First-principles data

Hg2ZnCdS4 (space group Pm), 2 + 2 superlattice by PBEsol → average volume per atom 23.6 Å³ per atom
intermetallic Cr3Sn (space group Pm-3n, #223) by PBEsol → average volume per atom 13.3 Å³ per atom
HfFeIr2Co2AlGa (space group P-4m2, #115), (1,1) superlattice by MACE-MPA-0 (machine-learned potential) → average volume per atom 14.0 Å³ per atom
intermetallic AgAuCu4 (space group C2/m, #12), (2,2) superlattice by r2SCAN → average volume per atom 13.5 Å³ per atom
TbYCuInC (space group Pmmm, #47), (1,1) superlattice by PBEsol → average volume per atom 19.0 Å³ per atom
Li2GeTe3 (space group Imm2) by PET-OMAD-S+D3(BJ) (machine-learned potential) → average volume per atom 27.7 Å³ per atom
BaSrGaNbO6 (space group F-43m, #216), (1,1) superlattice by PBEsol → average volume per atom 12.6 Å³ per atom
Ba2MgCu3P4 (barium magnesium copper phosphide) (space group P-4m2, #115) by r2SCAN → average volume per atom 19.2 Å³ per atom
intermetallic Co2PtNi3 (space group Amm2, #38) by EAM (force field) → average volume per atom 11.4 Å³ per atom
Zr6Al2BC (space group R-3m, #166), (2,2) superlattice by PBEsol → average volume per atom 18.5 Å³ per atom
Sn2Ge2SeSTe2 (space group Pm, #6) by r²SCAN+rVV10 → average volume per atom 27.2 Å³ per atom
intermetallic Lu2NiIrAl4 (space group Amm2, #38), (1,1) superlattice by r2SCAN → average volume per atom 17.5 Å³ per atom
LiIn2AsS2 (space group I-4m2) by r²SCAN+D3(BJ) → average volume per atom 24.1 Å³ per atom
Sc2SeSF2 (space group Pmm2, #25), (3,3) superlattice by HSE06 → average volume per atom 14.4 Å³ per atom
intermetallic InSn (space group P4/mmm, #123), (3,3) superlattice by r²SCAN-L → average volume per atom 27.5 Å³ per atom
MoIr3 (space group P63/mmc) by PET-OMat-S (machine-learned potential) → average volume per atom 14.6 Å³ per atom; vs measured: volume 14.29 Å³/atom (diffraction)